Calculated properties

Task: estimate the r²SCAN result for Al2Si7C7N2 [P3m1].
Answer: energy of formation -0.57 eV/atom

Q: What does HSE06 give for magnesium cadmium zinc sulfide (Mg$_{2}$CdZn$_{2}$S$_{5}$) [I-4m2]?
A: The energy of formation is -1.16 eV/atom.

Q: What does r2SCAN+U give for calcium copper platinum oxide (CaCuPt$_{2}$O$_{6}$) [Cmmm]?
A: The energy of formation is -1.33 eV/atom.

Task: estimate the PBEsol result for B2 HfCo [Pm-3m].
Answer: energy of formation -0.38 eV/atom
Experimentally, it has a formation enthalpy of -95 kJ/mol (experimental value quoted from Guo and Kleppa).

Q: What does HSE06 give for monoclinic Ba1 O5 Th2 [P2₁/c] (non-spin-polarized)?
A: The energy of formation is -3.60 eV/atom.

Q: What does r²SCAN give for Ni3PtAl4 [P4/mmm]?
A: The energy of formation is -0.75 eV/atom.

Task: estimate the r²SCAN result for PtNiCoSi₆ [Imm2, orthorhombic].
Answer: energy of formation -0.42 eV/atom

Task: estimate the r2SCAN+U result for Cs4FeIrO6 [C2].
Answer: energy of formation -1.45 eV/atom

Q: What does r²SCAN give for copper vanadium telluride (Cu$_{3}$VTe$_{4}$) [I-4c2]?
A: The energy of formation is -0.25 eV/atom.

Task: estimate the r²SCAN result for zinc scandium nitride (ZnSc$_{12}$N$_{13}$) [I4/m].
Answer: energy of formation -1.95 eV/atom

Task: estimate the r2SCAN+rVV10 result for La$_{2}$SbTe$_{3}$ [P-4m2].
Answer: energy of formation -1.57 eV/atom

Q: What does r²SCAN give for CdInPSe [R3m]?
A: The energy of formation is -0.55 eV/atom.

Task: estimate the HSE06 result for bismuth zirconium titanium oxide (Bi$_{8}$Zr$_{3}$Ti$_{5}$O$_{28}$) [P1].
Answer: energy of formation -2.33 eV/atom

Task: estimate the r²SCAN result for thallium titanium oxide (Tl$_{2}$Ti$_{2}$O$_{7}$) [P2$_{1}$2$_{1}$2$_{1}$].
Answer: energy of formation -2.12 eV/atom

Task: estimate the r2SCAN+U result for vanadium tungsten oxide (VWO$_{4}$) [P-1].
Answer: energy of formation -2.30 eV/atom

Task: estimate the r2SCAN+U result for potassium sodium nickel oxide (K$_{16}$Na$_{2}$Ni$_{9}$O$_{18}$) [I4/mmm].
Answer: energy of formation -1.28 eV/atom

Task: estimate the r²SCAN result for palladium platinum gold oxide (Pd$_{19}$Pt$_{2}$Au$_{6}$O$_{30}$) [Cmmm].
Answer: energy of formation -0.47 eV/atom

Q: What does HSE06 give for chalcopyrite CdSiSb$_{2}$?
A: The energy of formation is 0.00 eV/atom.

Q: What does r²SCAN give for TiWO4 [P21/m]?
A: The energy of formation is -2.58 eV/atom.

Task: estimate the r2SCAN+rVV10 result for CsRbCdSnTe$_{4}$ [P-42c].
Answer: energy of formation -0.81 eV/atom

Task: estimate the r2SCAN+rVV10 result for magnesium hafnium nitride (Mg$_{2}$HfN$_{2}$) [R-3m].
Answer: energy of formation -1.29 eV/atom

Q: What does r²SCAN give for manganese carbide (Mn$_{2}$C) [Pnnm]?
A: The energy of formation is -0.08 eV/atom.

Q: What does r²SCAN give for gold iridium oxide (AuIr$_{3}$O$_{8}$) [Cmmm]?
A: The energy of formation is -0.66 eV/atom.

Q: What does r2SCAN+rVV10 give for TaNbSiTe$_{4}$ [P2$_{1}$/c]?
A: The energy of formation is -0.51 eV/atom.

Task: estimate the r2SCAN+rVV10 result for (PH$_{4}$)Cl·3HF [P1].
Answer: energy of formation -0.98 eV/atom

Q: What does r2SCAN+rVV10 give for aluminum lead telluride (Al$_{5}$Pb$_{2}$Te$_{2}$) [P4/m]?
A: The energy of formation is -0.04 eV/atom.

Task: estimate the r²SCAN result for magnesium titanium boride (MgTiB$_{4}$) [Pmmm].
Answer: energy of formation -0.59 eV/atom

Q: What does r2SCAN+U give for lanthanum copper oxide (LaCuO$_{3}$) [Cmce] (ISPIN = 1)?
A: The energy of formation is -2.25 eV/atom.

Q: What does HSE06 give for Ta$_{2}$O$_{3}$Br$_{3}$ [P4/mmm]?
A: The energy of formation is -2.02 eV/atom.

Task: estimate the r²SCAN result for half-Heusler ZrPtSn.
Answer: energy of formation -1.15 eV/atom

Q: What does r²SCAN give for SrTa2O6 [Amm2]?
A: The energy of formation is -3.25 eV/atom.

Q: What does r2SCAN+D4 give for Ta$_{2}$Nb$_{2}$C$_{3}$S$_{2}$ [R3m]?
A: The energy of formation is -0.87 eV/atom.